Calculated properties

With WC, we obtain for infinite-layer CaFeO2 (space group P4/mmm) a longitudinal speed of sound in a polycrystal of 7.109 km/s, a transverse speed of sound in a polycrystal of 4.228 km/s and an elastic Debye temperature of 617.3 K.
As measured, InP (F-43m) has a Debye temperature of 420 K. As measured, InP (zincblende, F-43m) has a longitudinal speed of sound of 5.13 km/s (300 K) and a transverse speed of sound of 3.103 km/s (300 K, one of two shear modes). Calculations on B1 InP with SevenNet-l3i5 (machine-learned potential) yield a longitudinal speed of sound in a polycrystal of 4.403 km/s, a transverse speed of sound in a polycrystal of 2.149 km/s and an elastic Debye temperature of 259.4 K.
Calculations on Al4PAs3 (space group Cm) with PW91 yield a longitudinal speed of sound in a polycrystal of 6.249 km/s, a transverse speed of sound in a polycrystal of 3.590 km/s and an elastic Debye temperature of 417.1 K.
With EAM (force field), we obtain for TiNi3 (space group Pm-3m) (on the lattice of FeNi3) a longitudinal speed of sound in a polycrystal of 6.738 km/s, a transverse speed of sound in a polycrystal of 3.452 km/s and an elastic Debye temperature of 516.0 K.
Calculations on cubic TaCoW2 (space group F-43m) with SevenNet-0 (machine-learned potential) (remark: not the ground state) yield a longitudinal speed of sound in a polycrystal of 4.532 km/s, a transverse speed of sound in a polycrystal of 1.574 km/s and an elastic Debye temperature of 214.6 K.
In experiments on InN (P63mc), the Debye temperature is 660 K (calorimetric, fit over narrow temperature range, heat capacity Debye fit). With GFN1-xTB (tight binding), we obtain for rock-salt InN (space group Fm-3m) a longitudinal speed of sound in a polycrystal of 5.406 km/s, a transverse speed of sound in a polycrystal of 3.100 km/s and an elastic Debye temperature of 421.9 K.
Calculations on cubic CsRbTiCl6 (space group F-43m) with SevenNet-0 (machine-learned potential) yield a longitudinal speed of sound in a polycrystal of 2.280 km/s, a transverse speed of sound in a polycrystal of 1.064 km/s and an elastic Debye temperature of 112.9 K.
In experiments on LaIn3 (Pm-3m), the Debye temperature is 170 K (AuCu3 type, calorimetric, fit to heat capacity over 7-300 K). Calculations on cubic LaIn3 (space group Pm-3m) with MACE-MPA-0 (machine-learned potential) yield a longitudinal speed of sound in a polycrystal of 3.496 km/s, a transverse speed of sound in a polycrystal of 2.052 km/s and an elastic Debye temperature of 224.3 K.
With r2SCAN, we obtain for vacancy-ordered double perovskite Rb2PdI6 a longitudinal speed of sound in a polycrystal of 2.003 km/s, a transverse speed of sound in a polycrystal of 1.058 km/s and an elastic Debye temperature of 102.7 K.
With MACE-MPA-0 (machine-learned potential), we obtain for half-Heusler YPdBi (space group F-43m) a longitudinal speed of sound in a polycrystal of 3.637 km/s, a transverse speed of sound in a polycrystal of 1.874 km/s and an elastic Debye temperature of 212.4 K.
Calculations on cubic ordered Ba0.5Sr0.5ZrO3 (space group Fm-3m) with MACE-MPA-0 (machine-learned potential) yield a longitudinal speed of sound in a polycrystal of 6.968 km/s, a transverse speed of sound in a polycrystal of 3.958 km/s and an elastic Debye temperature of 530.0 K.
Experiment gives CdSe (P63mc) a longitudinal speed of sound of 3.86 km/s (300 K), a transverse speed of sound of 1.622 km/s (polycrystal, 295 K, ultrasonic pulse-echo) and a Debye temperature of 181 K. Calculations on zinc-blende CdSe with PET-OMAD-S (machine-learned potential) yield a longitudinal speed of sound in a polycrystal of 3.534 km/s, a transverse speed of sound in a polycrystal of 1.605 km/s and an elastic Debye temperature of 177.1 K.
With MACE-MPA-0 (machine-learned potential), we obtain for cubic Mo4InSe8 (space group F-43m) a longitudinal speed of sound in a polycrystal of 4.214 km/s, a transverse speed of sound in a polycrystal of 2.204 km/s and an elastic Debye temperature of 262.7 K.
With PET-OMAD-S (machine-learned potential), we obtain for cubic SbZn3 (space group Pm-3m) (with the lattice vectors of TiZn3) a longitudinal speed of sound in a polycrystal of 4.957 km/s, a transverse speed of sound in a polycrystal of 1.601 km/s and an elastic Debye temperature of 223.5 K.
Measurements on Si (Fd-3m) find a longitudinal speed of sound of 8.43 km/s (approximate, anisotropic), a transverse speed of sound of 5.5 km/s and a Debye temperature of 645 K (compiled low-temperature limit). Calculations on β-tin Si (space group I41/amd) with PBE yield a longitudinal speed of sound in a polycrystal of 7.676 km/s, a transverse speed of sound in a polycrystal of 4.214 km/s and an elastic Debye temperature of 562.7 K.
Calculations on hexagonal TaW2Mo2C5 (space group P-6m2) with PBEsol yield a longitudinal speed of sound in a polycrystal of 7.375 km/s, a transverse speed of sound in a polycrystal of 4.352 km/s and an elastic Debye temperature of 657.2 K.
Calculations on SnNbO3 (space group Pm-3m) with MACE-MPA-0 (machine-learned potential) yield a longitudinal speed of sound in a polycrystal of 6.368 km/s, a transverse speed of sound in a polycrystal of 2.694 km/s and an elastic Debye temperature of 376.6 K.
With PBEsol, we obtain for L10 NiPt (space group P4/mmm) a longitudinal speed of sound in a polycrystal of 4.851 km/s, a transverse speed of sound in a polycrystal of 2.509 km/s and an elastic Debye temperature of 357.2 K.
Calculations on Ba2PbHfO6 (space group Fm-3m) with MACE-MPA-0 (machine-learned potential) yield a longitudinal speed of sound in a polycrystal of 5.380 km/s, a transverse speed of sound in a polycrystal of 3.003 km/s and an elastic Debye temperature of 398.6 K.
Calculations on KSrWNbO6 (space group F-43m) with PET-OMat-S (machine-learned potential) yield a longitudinal speed of sound in a polycrystal of 6.335 km/s, a transverse speed of sound in a polycrystal of 3.089 km/s and an elastic Debye temperature of 433.6 K.
With MACE-MPA-0 (machine-learned potential), we obtain for cubic Co2FeSi (space group Fm-3m) a longitudinal speed of sound in a polycrystal of 6.735 km/s, a transverse speed of sound in a polycrystal of 3.311 km/s and an elastic Debye temperature of 496.7 K.
Calculations on cubic LaZn (space group Pm-3m) with PET-OMat-S (machine-learned potential) yield a longitudinal speed of sound in a polycrystal of 3.247 km/s, a transverse speed of sound in a polycrystal of 1.665 km/s and an elastic Debye temperature of 186.1 K.
Calculations on cubic ordered Sr0.5Ca0.5SnO3 (space group Fm-3m) with MACE-MPA-0 (machine-learned potential) yield a longitudinal speed of sound in a polycrystal of 6.793 km/s, a transverse speed of sound in a polycrystal of 3.887 km/s and an elastic Debye temperature of 537.8 K.
With PBE, we obtain for monoclinic GeSi11 (space group Cm) a longitudinal speed of sound in a polycrystal of 8.122 km/s, a transverse speed of sound in a polycrystal of 4.898 km/s and an elastic Debye temperature of 586.6 K.
Calculations on rock-salt GeSe with PBEsol yield a longitudinal speed of sound in a polycrystal of 4.761 km/s, a transverse speed of sound in a polycrystal of 2.910 km/s and an elastic Debye temperature of 344.0 K.
As measured, LuGa3 (Pm-3m) has a Debye temperature of 187 K (AuCu3 type, single crystal, Bloch-Grüneisen fit to resistivity). With PET-OMAD-S (machine-learned potential), we obtain for AuCu3-type LuGa3 a longitudinal speed of sound in a polycrystal of 3.599 km/s, a transverse speed of sound in a polycrystal of 1.937 km/s and an elastic Debye temperature of 246.5 K.
Experimentally, Cu (Fm-3m) has a longitudinal speed of sound of 4760 m/s, or 4.76 km/s (fcc), a transverse speed of sound of 2325 m/s (293 K) and a Debye temperature of 310 K (fcc, 298 K). With EAM (force field), we obtain for Cu (space group Fm-3m) a longitudinal speed of sound in a polycrystal of 4.753 km/s, a transverse speed of sound in a polycrystal of 2.317 km/s and an elastic Debye temperature of 340.2 K.
As measured, Fe (Im-3m) has a longitudinal speed of sound of 5950 m/s (293 K), a transverse speed of sound of 3.23 km/s (293 K, isotropic solid) and a Debye temperature of 470 K (α (bcc), ferromagnetic). With PET-OMat-S (machine-learned potential), we obtain for ferrite (Fe) a longitudinal speed of sound in a polycrystal of 5.326 km/s, a transverse speed of sound in a polycrystal of 3.162 km/s and an elastic Debye temperature of 463.3 K.
With PBEsol, we obtain for cubic Ca3CTe (space group Pm-3m) (remark: doubtful) a longitudinal speed of sound in a polycrystal of 5.240 km/s, a transverse speed of sound in a polycrystal of 3.208 km/s and an elastic Debye temperature of 363.6 K.
With PBE, we obtain for pyrite-type RuTe2 a longitudinal speed of sound in a polycrystal of 4.963 km/s, a transverse speed of sound in a polycrystal of 2.961 km/s and an elastic Debye temperature of 345.6 K.
As measured, unstrained SnS (Pnma) has a longitudinal speed of sound of 3715 m/s (ultrasonic pulse echo) and a transverse speed of sound of 1701 m/s (ultrasonic pulse echo). As measured, unstrained SnS (orthorhombic, Pnma) has a Debye temperature of 270 K (80 K). With MACE-MPA-0 (machine-learned potential), we obtain for cubic SnS (space group Fm-3m) (with the lattice vectors of SnSe) a longitudinal speed of sound in a polycrystal of 3.765 km/s, a transverse speed of sound in a polycrystal of 2.159 km/s and an elastic Debye temperature of 236.2 K.
With MACE-MPA-0 (machine-learned potential), we obtain for cubic Co3Fe (space group Pm-3m) a longitudinal speed of sound in a polycrystal of 4.949 km/s, a transverse speed of sound in a polycrystal of 2.349 km/s and an elastic Debye temperature of 350.5 K.